Computed values

We ran PBEsol on LuYSi2O7 [C2, No. 5] (under an applied pressure of 3 GPa) and found that its a-axis lattice constant is 6.778 Å, its b lattice parameter is 8.800 Å, its unit-cell edge length c is 4.704 Å, its ρ_calc is 5.220 g cm⁻³, its mean nearest-neighbor separation is 1.734 Å and its minimum first-shell coordination distance d_min of O is 1.625 Å.
We ran PBE+U on AuFe6Eu12 [Im-3, No. 204] and found that its a-axis lattice constant is 10.51 Å.
We ran PBE+D3(BJ) on GaLiCl4 [C2/m, No. 12] (under uniaxial strain of +3% in the [010] direction) and found that its a-axis lattice constant is 11.81 Å, its b lattice parameter is 3.662 Å, its unit-cell edge length c is 6.075 Å, its ρ_calc is 2.826 g cm⁻³, its mean nearest-neighbor separation is 2.377 Å and its minimum first-shell coordination distance d_min of Ga is 2.280 Å.
We ran PBEsol on AlGaIn2S6 [Cm, No. 8] (+1% (010) biaxial strain) and found that its a-axis lattice constant is 13.16 Å, its b lattice parameter is 3.646 Å, its unit-cell edge length c is 10.10 Å, its ρ_calc is 3.887 g cm⁻³, its mean nearest-neighbor separation is 2.396 Å and its minimum first-shell coordination distance d_min of In is 2.486 Å.
We ran PBEsol on SnNaP [P63mc, No. 186] and found that its a-axis lattice constant is 3.867 Å, its unit-cell edge length c is 11.64 Å, its ρ_calc is 3.806 g cm⁻³ and its mean nearest-neighbor separation is 2.712 Å. Measurements on it find a = 3.882, c = 11.68 Å (298 K, powder XRD).
When face-centered cubic Ir (under an applied pressure of 20 GPa) is calculated with r2SCAN, the a-axis lattice constant is 3.793 Å, the ρ_calc is 23.40 g cm⁻³, the mean nearest-neighbor separation is 2.682 Å, the minimum first-shell coordination distance d_min of Ir is 2.682 Å, the first-shell Ir bond distance (max.) is 2.682 Å and the volume change is -4.577 %. When Ir (Fm-3m) at ambient pressure is measured, a = 3.839 Å (293 K). When Ir (cubic, Fm-3m) at ambient pressure is measured, the density is 22.5 g/cm³.
We ran PBE on ScK3I6 [Fm-3m, No. 225] and found that its a-axis lattice constant is 12.44 Å, its ρ_calc is 3.187 g cm⁻³ and its mean nearest-neighbor separation is 3.233 Å.
We ran r2SCAN+rVV10 on Mo3TiS4Se4 [Pmm2, No. 25] (+3% (010) biaxial strain) and found that its a-axis lattice constant is 3.361 Å, its b lattice parameter is 12.50 Å, its unit-cell edge length c is 5.856 Å, its ρ_calc is 5.265 g cm⁻³, its mean nearest-neighbor separation is 2.492 Å and its minimum first-shell coordination distance d_min of Mo is 2.454 Å.
We ran PBE on Ga3MnMg2 [Cmcm, No. 63] and found that its a-axis lattice constant is 5.458 Å, its b lattice parameter is 8.588 Å and its unit-cell edge length c is 8.646 Å. In experiments on Ga3MnMg2 (Cmcm), a = 5.432 Å (single crystal, single-crystal X-ray diffraction, on the paper's own axes).
We ran PBE on sibirskite (CaHBO3) (-2% (001) biaxial strain) and found that its a-axis lattice constant is 3.524 Å, its b lattice parameter is 9.406 Å, its unit-cell edge length c is 8.409 Å, its ρ_calc is 2.566 g cm⁻³, its mean nearest-neighbor separation is 1.412 Å and its minimum first-shell coordination distance d_min of Ca is 2.316 Å. Experiment gives CaHBO3 (P21/c) a = 3.567 Å (X-ray diffraction, on the paper's own axes).
We ran PBEsol on PbZrBa2O6 [Fm-3m, No. 225] and found that its a-axis lattice constant is 8.449 Å, its ρ_calc is 7.369 g cm⁻³, its mean nearest-neighbor separation is 2.262 Å, its minimum first-shell coordination distance d_min of Ba is 2.987 Å and its first-shell Ba bond distance (max.) is 2.987 Å.
We ran rev-vdW-DF2 on SnGe3Se4 [Pm, No. 6] (+3% (001) biaxial strain) and found that its a-axis lattice constant is 4.549 Å, its b lattice parameter is 4.082 Å, its unit-cell edge length c is 11.05 Å, its ρ_calc is 5.281 g cm⁻³, its mean nearest-neighbor separation is 2.614 Å and its minimum first-shell coordination distance d_min of Sn is 2.788 Å.